compound & space group & system & theory & result & experiment \\
\hline
monoclinic ordered SnS1.5Se0.5 & No. 8 & - & BLYP+D3(BJ) & hole mass (harmonic mean over directions) 1.052 m_e & - \\
monoclinic Hf2Zr4C3N3 & No. 8 & - & r2SCAN & density 8.932 g/cm³; mean distance to the nearest neighbour 2.293 Å; lattice constant a 17.01 Å; lattice constant b 3.275 Å; lattice constant c 5.663 Å; β of the conventional cell 109.4 ° & - \\
CdMnS2 & Cm & - & PBEsol & volume 23 Å³ per atom & - \\
WCrSiN & Pmm2 & - & PBE & density of states within about 0.2 eV of the Fermi level 0.546 states/eV per atom; mean Fermi velocity 2.655 10⁵ m/s; spin polarisation near the Fermi level -21.62 %; largest spin moment on one atom 0.297 μB & - \\
trigonal KMgNiO6I & No. 149 & (0001) in-plane biaxial strain of +3.6% & CHGNet 0.3.0+D3(BJ) (machine-learned potential) & energy relative to the unstrained cell 21.61 meV/atom; mean in-plane stress, positive in tension 6.147 GPa & - \\
monoclinic yttrium scandium indium nitride YSc2In2N5 & No. 8 & (001) in-plane biaxial strain of -3% & LDA & calculated band gap 1.0 eV & - \\
tetragonal barium manganese arsenide BaMn2As2 & No. 139 & +3% equibiaxial strain in (110), other strain components zero & PBEsol & largest spin moment on one atom 3.242 μB; energy relative to the unstrained cell 13.95 meV/atom; mean in-plane stress, positive in tension 3.352 GPa & unstrained BaMn2As2 (tetragonal ThCr2Si2-type, I4/mmm): ordered moment = 3.88 μB (for Mn, 10 K, neutron powder diffraction) \\
orthorhombic ordered Mo0.5W0.5O3 & No. 38 & (001) in-plane biaxial strain of -0.8% & PBEsol & longest distance from Mo to its first shell of neighbours 1.875 Å; strain normal to the (001) plane 0.822 % & - \\